crystal	space group	system	method	remark	result	measured
Zn2GaNO2	Cmc2_1	-	hybrid DFT (HSE06)	-	theoretical widest gap near the Fermi level 2.643 eV; theoretical gap between filled and empty levels 2.643 eV	-
Mg2Pb3S5	C2/m	neutral S-on-Pb antisite (site 2 of 2), 40-atom cell	HSE12	-	theoretical widest gap near the Fermi level 1.303 eV; theoretical gap between filled and empty levels 1.303 eV	-
ilmenite-type ZnGeO3	R-3	-	PBE0	-	theoretical widest gap near the Fermi level 5.178 eV; theoretical gap between filled and empty levels 5.178 eV	-
TiSn3S6Se2	P3m1	neutral Se-site vacancy (VSe) (site 1 of 2), 36-atom supercell	AK13	doubtful: the cells may differ in a second way, such as a distortion that only some of them made, so their differences needn't come from the stated change	theoretical widest gap near the Fermi level 0.351 eV; theoretical gap between filled and empty levels 0.351 eV	-
Ti2Si5C7	R3m	Si-site P (PSi) (site 2 of 5), 5% P doping	BLYP	doubtful: the k-mesh, or the interpolation on it, may be too coarse	theoretical widest gap near the Fermi level 1.228 eV	-
ordered GaP0.875As0.125	Fmm2	-	TASK	-	theoretical widest gap near the Fermi level 2.327 eV; theoretical gap between filled and empty levels 2.327 eV	-
Fr2NaRhF6	Fm-3m	F-site O (OF), on 1 of 18 sublattice sites	hybrid DFT (HSE06)	-	theoretical widest gap near the Fermi level 1.913 eV; theoretical gap between filled and empty levels 0.000 eV; net spin moment of the cell 1 μB; largest spin moment on one atom 0.587 μB	-
ordered Mg0.25Cd0.75S0.5Se0.5	R3m	Mg-site Na (NaMg), on 1 of 4 sublattice sites	hybrid DFT (HSE06)	doubtful: a missing or small moment may come from starting with too little spin, or none	theoretical widest gap near the Fermi level 2.006 eV; theoretical gap between filled and empty levels 0.000 eV	-
ordered Sn0.5Ge0.5S0.5Se1.5	P2_1/m	S-site Br (BrS), on 1 of 4 sublattice sites	HSE06+D3(BJ)	-	theoretical widest gap near the Fermi level 0.674 eV; theoretical gap between filled and empty levels 0.000 eV	-
VNCl4	P-1	N-site C (C_N), on 1 of 6 sublattice sites	LC-ωPBE	-	theoretical widest gap near the Fermi level 7.434 eV; theoretical gap between filled and empty levels 7.434 eV; net spin moment of the cell 1 μB	-
Rb6HgS4	P6_3mc	S-site N (NS) (8-fold site), on 1 of 16 sublattice sites	DFT (LDA)	doubtful	theoretical widest gap near the Fermi level 0.577 eV	-
ZrSnPtS6	Cm	-	GLLB-SC	-	theoretical widest gap near the Fermi level 1.982 eV; theoretical gap between filled and empty levels 1.982 eV	-
GaPSe4	P-42c	Se-site S (SSe), on 1 of 32 sublattice sites	DD-RSH-CAM	-	theoretical widest gap near the Fermi level 2.768 eV; theoretical gap between filled and empty levels 2.768 eV	-
Sn3Si5	P-4m2	Al substituting for Sn (site 2 of 2), 1 in 12	TASK	-	theoretical widest gap near the Fermi level 0.471 eV; theoretical gap between filled and empty levels 0.000 eV	-
MgCd5S2Te4	Cm	-	hybrid DFT (HSE06)	-	theoretical widest gap near the Fermi level 1.255 eV; theoretical gap between filled and empty levels 1.255 eV	-
tetragonal barium tungstate	-	W-site Mn (MnW), on 1 of 4 sublattice sites	GW (G0W0@r²SCAN)	doubtful	theoretical widest gap near the Fermi level 2.412 eV	-
ordered Cs2Cd0.5Zn0.5Pb	C2/m	Cd-site Ag (AgCd), on 1 of 4 sublattice sites	DD-RSH-CAM	-	theoretical widest gap near the Fermi level 0.262 eV; net spin moment of the cell 1 μB; largest spin moment on one atom 0.110 μB	-
BrCl (bromine chloride)	Cmcm	neutral Br-site vacancy (VBr), 32-atom supercell	PBEsol+D3(BJ)	doubtful: the moment doesn't fit the electron count, so bands are partly filled on this k-mesh	theoretical widest gap near the Fermi level 1.586 eV; theoretical gap between filled and empty levels 0.000 eV	-
Rb2PdSe2	Immm	neutral Pd self-interstitial (Pd_i), 35-atom supercell	HISS	-	theoretical widest gap near the Fermi level 1.792 eV; theoretical gap between filled and empty levels 1.792 eV	-
Cu2HgGeS2Se2	C2	-	hybrid DFT (HSE06)	-	theoretical widest gap near the Fermi level 0.846 eV; theoretical gap between filled and empty levels 0.846 eV	-
CdZn4O5	Imm2	N substituting for O (next to 2 Cd and 2 Zn), 1 in 15	hybrid DFT (HSE06)	-	theoretical widest gap near the Fermi level 1.722 eV; theoretical gap between filled and empty levels 1.722 eV; net spin moment of the cell 1 μB; largest spin moment on one atom 0.651 μB	-
chalcopyrite silver indium diselenide	-	Ag-site Bi (BiAg), on 1 of 8 sublattice sites	hybrid DFT (HSE06)	-	theoretical widest gap near the Fermi level 1.054 eV; theoretical gap between filled and empty levels 0.000 eV	undoped AgInSe2 (I-42d): band gap = 1.2 eV (polycrystal, 295 K, optical transmittance)
SrSnO3	P21/m	neutral O vacancy (site 1 of 3), 30-atom cell	hybrid DFT (HSE06)	-	theoretical widest gap near the Fermi level 3.233 eV; theoretical gap between filled and empty levels 3.233 eV	undoped SrSnO3 (perovskite, Pnma): optical gap = 4.06 eV
Pb7Se4Te3	Cm	Se-site S (SSe) (site 4 of 4), on 1 of 12 sublattice sites	mTASK	-	theoretical widest gap near the Fermi level 1.282 eV; theoretical gap between filled and empty levels 1.282 eV	-